Bulk modulus: theory against experiment

olivine Co2SiO4. In the lab it is 148 GPa (olivine, single crystal, 298 K, adiabatic) and 148.2 GPa (ultrasonic resonance). Calculations give 147 GPa with PBE0, 155 GPa with r²SCANh, 154 GPa with r²SCAN+D4, 152 GPa with r2SCAN meta-GGA, 148 GPa with GGA-PBEsol, 168 GPa with DFT-LDA, 148 GPa with r²SCAN+U and 146 GPa with HSE06 hybrid DFT.

Bi2Te3 (R-3m). Measurements give 32.5 GPa (alpha, rhombohedral tetradymite) and 28.1 GPa (powder, equation-of-state fit below 3.2 GPa). Calculations give 27.71 GPa with r²SCAN+D4, 36.01 GPa with SevenNet-l3i5+D3(BJ) (machine-learned potential), 41.38 GPa with revPBE+D3(BJ), 63.2 GPa with GFN1-xTB (tight binding), 34 GPa with GGA-PBEsol, 38.33 GPa with PBE+D3(BJ), 44.55 GPa with DFT-LDA and 40 GPa with MACE-MPA-0+D3(BJ) (machine-learned potential).

NaTl-type LiIn. Experiment gives 39 GPa (NaTl type) and 47 GPa. Calculations give 33.1 GPa with GGA-PBE, 39.9 GPa with PBE+D3, 42 GPa with PBE0, 38 GPa with GGA-PBEsol, 39 GPa with r2SCAN meta-GGA, 39.7 GPa with HSE06 hybrid DFT, 43.8 GPa with DFT-LDA and 37.2 GPa with SCAN.

B2 MgAg. Experiment gives 66.2 GPa (beta', single crystal, 250 K, from single-crystal elastic constants). Calculations give 76.3 GPa with r²SCAN+D3, 82.3 GPa with DFT-LDA, 64.18 GPa with GGA-PBE, 59.9 GPa with B3LYP, 71 GPa with r2SCAN meta-GGA, 56.9 GPa with BLYP, 73.09 GPa with GGA-PBEsol and 63.8 GPa with HSE06 hybrid DFT.

zinc-blende ZnS. In the lab it is 75.2 GPa (sphalerite, isotropic polycrystal average), 77.1 GPa (cubic) and 77.6 GPa (zincblende). Calculations give 79.45 GPa with PBEsol+U, 69.72 GPa with GGA-PBE, 74.8 GPa with HSE06 hybrid DFT, 75.9 GPa with PBE0, 68.1 GPa with B3LYP, 79.21 GPa with GGA-PBEsol, 79 GPa with r2SCAN meta-GGA and 86.53 GPa with DFT-LDA.

B2 YMg. In the lab it is 42 GPa (Voigt average from measured stiffnesses). Calculations give 40.75 GPa with PET-OMAD-S (machine-learned potential), 44.17 GPa with HSE06 hybrid DFT, 42.5 GPa with rVV10, 45.1 GPa with PBE0, 41.41 GPa with GGA-PBE, 46.22 GPa with DFT-LDA, 39.8 GPa with PET-OMat-S (machine-learned potential) and 43.33 GPa with GGA-PBEsol.

blödite (Na2Mg(SO4)2·4H2O). In the lab it is 36 GPa (by x-ray diffraction under pressure, on a single crystal). Calculations give 42 GPa with r²SCAN+rVV10 and 37.7 GPa with r2SCAN meta-GGA.

B1 CrN. In the lab it is 257 GPa (powder, 300 K, synchrotron X-ray diffraction in a large-volume press). Calculations give 278 GPa with PBE0, 251 GPa with GGA-PBE, 278 GPa with GGA-PBEsol, 257 GPa with B3LYP, 292 GPa with HSEsol, 277 GPa with HSE06 hybrid DFT, 268 GPa with r2SCAN meta-GGA and 240 GPa with PBE+U.

spinel CoCr2O4 (Fd-3m). Measurements give 209 GPa (powder, synchrotron XRD in diamond anvil cell). Calculations give 198 GPa with r²SCAN+U, 206 GPa with r²SCAN+rVV10, 201 GPa with r2SCAN meta-GGA and 201 GPa with HSE06 hybrid DFT.

triclinic CuWO4 (P-1). Measurements give 139 GPa. Calculations give 102 GPa with PBE0, 133 GPa with r²SCAN+rVV10, 104 GPa with GGA-PBEsol, 81.9 GPa with vdW-DF3-opt2, Reuss's bound, as under hydrostatic pressure, 99 GPa with HSE06 hybrid DFT, 97.5 GPa with r²SCAN+U, Reuss's bound, as under hydrostatic pressure, 117 GPa with r2SCAN meta-GGA and 63.3 GPa with PBE0, Reuss's bound, as under hydrostatic pressure.

CsCuCl3 (P6122). Measurements give 17 GPa (distorted hexagonal perovskite, 300 K, synchrotron powder XRD in diamond anvil cell). Calculations give 19.4 GPa with r²SCAN+rVV10.

Zr2CS MAX phase. Measurements give 186 GPa (MAX phase). Calculations give 173 GPa with r2SCAN meta-GGA, 167 GPa with GGA-PBE and 182 GPa with GGA-PBEsol.

bridgmanite (MgSiO3) (Pnma). Experiment gives 260 GPa (perovskite, isothermal, approximate value), 247 GPa (perovskite, single crystal, 298 K, isothermal, K0' = 4, X-ray diffraction compression) and 246.4 GPa (bridgmanite, adiabatic). Calculations give 257 GPa with r²SCAN+U, 241 GPa with rigid-ion Morse (force field), 244.3 GPa with SG4, 257 GPa with r2SCAN meta-GGA, 235.6 GPa with MACE-MPA-0 (machine-learned potential) and 243.6 GPa with GGA-PBEsol.

SrFe2As2 (I4/mmm). Experiment gives 63.63 GPa (powder, 295 K, synchrotron X-ray diffraction in helium). Calculations give 61 GPa with r2SCAN meta-GGA.

orthorhombic YAlO3. Measurements give 204 GPa (room-temperature measured value quoted from Poirier) and 200.4 GPa. Calculations give 190 GPa with GGA-PBE, 220 GPa with HSE06+D3, 213 GPa with r²SCAN+D4, 203 GPa with GGA-PBEsol, 217 GPa with DFT-LDA, 208 GPa with AFQMC on the volume (with the RPA's size correction and r²SCAN's curve), 210 GPa with HSE06 hybrid DFT and 201 GPa with vdW-DF3-opt2.

perovskite MnTiO3. In the lab it is 227 GPa (perovskite, GdFeO3 type (MnTiO3 III), isothermal, compressibility). Calculations give 205 GPa with r²SCAN+U and 206 GPa with r2SCAN meta-GGA.